Within mBEEF, rhombohedral RbKCl2F12 [R-3, no. 148] (remark: doubtful) is found to have a CBM effective mass of 3.74 mₑ. Within PBEsol, the (10-11) surface of Co3Cu2 [R-3m] (4.3 Å film) is found to have a net magnetic moment μ of 1.03 μB/atom. tetragonal TiPd2Sn [I4/mmm, no. 139] was studied in r2SCAN, where its length of lattice vector a equals 4.303 Å, its length of lattice vector c equals 7.124 Å, its density ρ equals 9.554 g/cm^3, its mean NN distance equals 2.793 Å and its minimum interatomic distance equals 2.793 Å. Experiment gives it a = 4.588, c = 6.045 Å (polycrystal, low-temperature powder XRD). rhombohedral Mg4CdTe5 [R3m, no. 160] was studied in PBEsol, where its lowest q = 0 optical phonon frequency ν_opt (minus sign if imaginary) equals 21.72 cm-1. The (100) surface plane of tetragonal MgPd8 [I4/mmm, no. 139] (16.5 Å film) was studied in r2SCAN, where its DOS near EF (about ±0.2 eV) equals 1.242 states/eV per atom. Within r2SCAN, the (0001) surface plane of trigonal yttrium trifluoride [P-3c1, no. 165] (10.4 Å film) is found to have a surface energy γ of 0.63 J m⁻². Within DD-RSH-CAM, the point defect Te_S (7-fold site) in orthorhombic Na2PtS2 [Cmc21, no. 36] (1 in 12) is found to have a theoretical widest band gap in the vicinity of the Fermi level of 2.768 eV and a theoretical ε(lowest unoccupied) − ε(highest occupied) of 2.768 eV. The point defect Al_Co in tetragonal HfCo2Ga [P4/mmm, no. 123] (1 in 16) was studied in HSEsol (remark: doubtful: the average over energy may be far from the value at the Fermi level itself, and can even change the other way), where its DOS near EF (about ±0.4 eV) equals 0.345 states/eV per atom. The (001) surface of SrHN [Cmcm] (8.1 Å film) was studied in LDA (remark: doubtful: it includes the strain energy of another functional's geometry), where its surface energy γ equals 0.44 J m⁻². Within PET-OMAD-S (machine-learned potential), Nb2WTiO8 [Cmmm] is found to have a lowest q = 0 optical phonon frequency ν_opt (minus sign if imaginary) of 74.92 cm-1. Within HSE06, the (010) surface of CsVCl6 [C2/m] (6.9 Å film) is found to have an electron affinity (EA) of 5.76 eV. Within BLYP, Ir2BiSbSe2 [P21] (remark: doubtful: it includes the strain energy of another functional's geometry) is found to have a ΔEf of -0.11 eV atom⁻¹. Within LDA, an atomically thin sheet of orthorhombic boron monoselenide [Fmm2, no. 42] (1 layer) is found to have a mh* (harmonic average over directions) of 0.216 mₑ. Y2Ni2AlGa3 [Cm] was studied in HSE06, where its DOS near EF (about ±0.4 eV) equals 0.334 states/eV per atom, its Hill shear modulus equals 57.06 GPa, its polycrystalline Young's modulus (Hill) equals 143.3 GPa, its highest phonon frequency at q = 0 for the cell used in the calculation equals 321.6 cm-1, its enthalpy of mixing ΔH_mix from the Cmcm end members YNiGa2 and YNiAl2 equals -1.044 meV/atom and its Voigt-Reuss-Hill Poisson ratio ν_VRH equals 0.256. The point defect Ir_Pt (site 2 of 2) in D024 TiPt3 (1 in 24) was studied in optB88-vdW, where its DOS near EF (about ±0.4 eV) equals 0.522 states/eV per atom. Within PBEsol, the (010) surface plane of monoclinic AuGaS2 [Cc, no. 9] (12.6 Å film) is found to have an ionization potential of 5.59 eV.